{"compound": "Pt3Pd3GeSi2", "space_group": "Amm2, No. 38", "system": "Cd at the Pd position (11-fold site), 16.7% Cd doping", "method": "DFT-PBE", "density of states N(E) averaged over approximately EF ± 0.4 eV [states/eV per atom]": 0.188}
{"compound": "1T-HfSe2", "system": "free-standing 2D crystal, N = 3 layers", "method": "PBE+D3(BJ)", "remark": "doubtful", "directionally averaged hole effective mass (harmonic mean) [m0]": 0.179}
{"compound": "tin lead selenide (SnPb3Se4)", "space_group": "Pm-3m, No. 221", "method": "DFT-PBEsol", "highest Γ-point phonon frequency of the simulation cell [cm^-1]": 97.48}
{"compound": "cesium palladium fluoride (Cs2PdF6)", "space_group": "Fm-3m, No. 225", "method": "DFT-PBEsol", "electron band mass [m0]": 3.14}
{"compound": "In5AlN6", "space_group": "P31m", "system": "(10-10) surface, 15.6 Å film", "method": "MACE-MPA-0+D3(BJ) (machine-learned potential)", "surface energy per unit area [J m⁻²]": 1.67}
{"compound": "body-centered cubic Nb", "system": "Sc substitutional, substituted fraction x = 1/32", "method": "DFT-PBE", "ΔE_sub [eV]": 0.58}
{"compound": "PtTe", "space_group": "R-3m", "system": "sheet, 2 layers", "method": "r2SCAN+rVV10", "mean nearest-neighbour distance [Å]": 2.603, "z_max − z_min of the atomic positions [Å]": 10.76, "mean spacing of neighbouring layers [Å]": 6.770}
{"compound": "palladium nickel germanide (PdNiGe2)", "space_group": "Pmn21, No. 31", "system": "(100) face, film thickness 5.3 Å", "method": "DFT-PBE", "mean nearest-neighbour distance [Å]": 2.384, "slab thickness between the outermost nuclei [Å]": 3.584, "shortest nearest-neighbor distance [Å]": 2.332}
{"compound": "TiNbSi2", "space_group": "Cmmm", "method": "PET-OMAD-S (machine-learned potential)", "E_form [eV per atom]": -0.50}
{"compound": "gallium aluminum oxide (GaAl3O6)", "space_group": "R3, No. 146", "system": "Sn at the Al position (site 2 of 3), 8.33% Sn doping", "method": "PBE+D3(BJ)", "total magnetic moment per cell [Bohr magnetons]": 0.926, "highest spin magnetic moment among all atomic sites [Bohr magnetons]": 0.631}
{"compound": "Li3Cd intermetallic", "space_group": "Pm-3m, No. 221", "method": "MACE-MPA-0 (machine-learned potential)", "volume per atom [Å³/atom]": 18.4}
{"compound": "scandium aluminum nitride (Sc2AlN3)", "space_group": "I4/mmm, No. 139", "method": "MACE-MPA-0 (machine-learned potential)", "bulk modulus B [GPa]": 205}
{"compound": "Zr2Ti2CN3", "space_group": "R3m, No. 160", "method": "DFT-r2SCAN", "lattice constant a [Å]": 3.152, "length of lattice vector c [Å]": 30.77}
{"compound": "MgZn2O3", "space_group": "Imm2", "system": "(010) surface, 9.8 Å film", "method": "DFT-r2SCAN", "E_vac − E_CBM [eV]": 4.02}
{"compound": "Sb2SeTe2", "space_group": "C2/m", "system": "(010) surface, 6.3 Å film", "method": "DFT-PBE", "remark": "doubtful: it includes the strain energy of another functional's geometry", "surface energy per unit area [J m⁻²]": 0.35}
{"compound": "Ag2Zn intermetallic", "space_group": "I4/mmm, No. 139", "system": "Li at the Zn position, substituted fraction x = 1/9", "method": "PET-OMat-S (machine-learned potential)", "ΔE_sub [eV]": -0.53}
{"compound": "ZnCo3Br8", "system": "sheet", "method": "DFT (LDA)", "highest spin magnetic moment among all atomic sites [Bohr magnetons]": 2.358}
{"compound": "TiGeSi (001) surface", "space_group": "P2/c, No. 13", "system": "film thickness 9.1 Å", "method": "DFT-PBE", "calculated energy band gap [eV]": 0.00}
{"compound": "Sn4S7Se", "space_group": "P1, No. 1", "system": "Te at the S position (site 4 of 7), substituted fraction x = 1/14", "method": "PBE+D3(BJ)", "calculated largest spacing between adjacent energy levels near the Fermi level [eV]": 0.752, "calculated energy gap between occupied and unoccupied states [eV]": 0.752}
{"compound": "CrB-type NiB (001) surface", "system": "film thickness 10.4 Å", "method": "DFT (LDA)", "density of states N(E) averaged over approximately EF ± 0.2 eV [states/eV per atom]": 0.279}
{"compound": "beta-tin Si (001) surface", "space_group": "I41/amd, No. 141", "system": "film thickness 22.4 Å", "method": "DFT-PBEsol", "vacuum work function [eV]": 4.44, "expt.": "Si (Fd-3m): work function 4.8 eV (single crystal, (001) face, clean 2x1 reconstructed surface, doping below 1e18 cm-3, photoemission yield spectroscopy)"}
{"compound": "karelianite (V2O3)", "method": "DFT-PBE", "volume per atom [Å³/atom]": 9.8, "expt.": "volume 9.88 Å³/atom (diffraction)"}
{"compound": "cadmium mercury telluride (CdHg3Te4)", "space_group": "Pmm2, No. 25", "system": "neutral Hg vacancy (site 2 of 4), 32-atom supercell", "method": "rev-vdW-DF2", "calculated energy gap between occupied and unoccupied states [eV]": 0.000}
{"compound": "magnesium zinc selenide (MgZnSe2)", "system": "(11-20)-cut slab, roughly 8 Å in thickness, a {110} face of the cubic parent, outermost selenium substituted with tellurium", "method": "HSE06+D3(BJ)-ATM", "calculated minimum vertical band gap [eV]": 3.175}